Computed values

Li4CoSn2S7 (C2) by HSE06 => direction-averaged hole mass mh (harmonic mean) 0.715 mₑ, maximum local spin moment 2.594 μ_B
β-WB (Cmcm), -0.8% uniaxial strain parallel to [010] by HSE06 => computed band gap 0.00 eV; vs measured: unstrained WB (Cmcm): band gap = 0 eV (a metal, no gap)
rhombohedral MnIr₂Al₄ (R3̄m) by HSE06 => E_f -0.87 eV atom⁻¹
triclinic C₃₂H₁₆B₂Co₂O₈ (P1̄) by rVV10 => computed band gap 1.63 eV
orthorhombic HfPd (Pmma) by LDA (remark: doubtful: it relaxed to a cell whose proportions differ from the given one's by over 8%) => cell volume per atom 16.9 Å3/atom
AgFe4MnSe8 (F-43m) by GGA-PBEsol (remark: not the ground state) => magnetic moment per atom 0.43 μB per atom
InSiGe2C3N (Pm), on the lattice of GaSiGe2C3N by HSE06 => avg. NN distance rNN 1.883 angstrom, ⟨d⟩ from the In site to its 4 NNs 2.095 angstrom
trigonal InAl₃As₂P₂ (P3m1) by HSE06 => computed band gap 2.24 eV
monoclinic Al₃BNAs₃ (Cm) by PET-MAD-S 1.6 (machine-learned potential) (remark: without LO-TO splitting) => maximum zone-center phonon frequency (no LO-TO splitting) 706 cm-1
monoclinic InCo₅S₈ (C2/m) by GGA-PBEsol => ⟨d⟩ from the Co site to its 6 NNs 2.243 angstrom
orthorhombic RuCo₅Cu₂ (Immm) by r²SCAN => magnetic moment per atom 1.35 μB per atom
tetragonal Ti₆CoZn (I4/mmm) by GGA-PBEsol => density 5.630 g/cc, avg. NN distance rNN 2.684 angstrom, a 4.116 angstrom, lattice parameter c 14.33 angstrom, ⟨d⟩ from the Zn site to its 12 NNs 2.729 angstrom
MnPd (P4/mmm) by rSCAN => magnetic moment per atom 0.00 μB per atom
orthorhombic CoPt (Pmma), under 20 GPa by r²SCAN => cell volume per atom 12.4 Å3/atom; vs measured: CoPt (P4/mmm) at ambient pressure: volume = 13.34 Å³/atom (diffraction)
tetragonal NbRh₂Co (P4/mmm) by GGA-PBEsol => E_f -0.41 eV atom⁻¹
In6AlAs7 (R3m) by GGA-PBEsol => cell volume per atom 27.4 Å3/atom
tetragonal Nb₄Ru₂NiAl₉ (P4mm) by BEEF-vdW => DOS near EF (about ±0.4 eV) 0.705 states/eV per atom
B1 CdTe, +1.5% biaxial strain in (110), no Poisson relaxation by r²SCAN => avg. NN distance rNN 3.065 angstrom, shortest Cd nearest-neighbour distance 3.065 angstrom, d_max from Cd to its first coordination shell 3.088 angstrom
tetragonal La₂Rh₄FeAs₃ (P4̄m2) by HSE06 => cell volume per atom 18.0 Å3/atom
Na3AuTe2 (I4132), +2.4% uniaxial strain along [111] by r²SCAN => computed band gap 2.55 eV
monoclinic Zr₃Hf₅Si₈ (Pm) by PET-MAD-S 1.6 (machine-learned potential) => cell volume per atom 17.2 Å3/atom
tetragonal Hg₂PoTe (P4/mmm), uniaxial ε_[110] = +3%, ε⊥ = 0 by MS-B86bl => DOS near EF (about ±0.2 eV) 0.596 states/eV per atom, mean Fermi velocity ⟨vF⟩ 8.070 10⁵ m/s, stress along the uniaxial loading direction (positive for tension) 2.251 GPa
Ca6SiGeO2 (P4/mmm) by HISS => computed lowest direct bandgap 0.702 eV, G_VRH 57.84 GPa, Young's modulus (Voigt–Reuss–Hill average) 134.3 GPa, c11 143.6 GPa, c12 27.14 GPa, c13 27.16 GPa; vs measured: Ca6SiGeO2 (alloy, Pnma): band gap = 0.84 eV (diffuse reflectance)
tetragonal WRh₂Al (P4/mmm), biaxial ε∥ = +2%, (100) plane by r²SCAN => computed band gap 0.00 eV
trigonal SnPt₄S₇Se₃ (P3m1) by rev-vdW-DF2 => DOS near EF (about ±0.4 eV) 0.143 states/eV per atom
CoIn8 (P-62m), +1.5% biaxial strain in the (0001) plane by r²SCAN (remark: doubtful) => strain-induced change in total energy 1.659 meV/atom
rhombohedral Al₂PbZrO₆ (R3) by SevenNet-l3i5+D3(BJ) (machine-learned potential) => bulk elastic modulus 152 GPa
Ta3Os (Pm-3n), -1.5% uniaxial strain along [110] by GGA-PBEsol => DOS near EF (about ±0.2 eV) 0.575 states/eV per atom, strain-induced change in total energy 3.215 meV/atom, stress along the uniaxial loading direction (positive for tension) -4.080 GPa
rhombohedral La₂NiZrO₆ (R3̄) by r²SCAN+rVV10 (remark: not the ground state) => maximum local spin moment 1.682 μ_B
trigonal Al₂MoO₆ (P3̄1m) by PET-OMat-S+D3(BJ) (machine-learned potential) => c44 207.6 GPa, Poisson's ratio (Hill) 0.217, speed of sound (longitudinal, polycrystalline) 9.713 km s⁻¹, isotropic aggregate VS 5.838 km s⁻¹, Debye temperature from elastic wave velocities 911.1 K
triclinic CdMgZn₃O₅ (P1), -1.2% uniaxial strain parallel to [010] by r²SCAN => cell volume per atom 12.6 Å3/atom
monoclinic MgGe₂Sn₂O₅ (Cm) by HSE06 (remark: doubtful: it includes the strain energy of another functional's geometry) => E_f -1.40 eV atom⁻¹